{"compound": "BaNi2Al2", "space_group": "No. 12", "method": "PBEsol", "remark": "without LO-TO splitting", "top zone-centre optical mode [1/cm]": 344}
{"compound": "Li3BrICl", "space_group": "No. 9", "system": "+1.5% biaxial strain in the (100) plane", "method": "PBEsol", "remark": "without LO-TO splitting", "top zone-centre optical mode [1/cm]": 362}
{"compound": "wolframite-type scandium orthoniobate", "system": "+2% uniaxial strain along [001], other dimensions held", "method": "r2SCAN", "remark": "without LO-TO splitting", "top zone-centre optical mode [1/cm]": 806}
{"compound": "tetradymite-type Bi2Te2Se", "space_group": "No. 166", "system": "+1.8% shear strain between [11-20] and [1-100]", "method": "r2SCAN+D3(BJ)", "remark": "without LO-TO splitting", "top zone-centre optical mode [1/cm]": 155, "experiment": "Bi2Te2Se (R-3m): highest zone-centre phonon 155 cm⁻¹ (at 10 K, by Raman scattering, on a single crystal)"}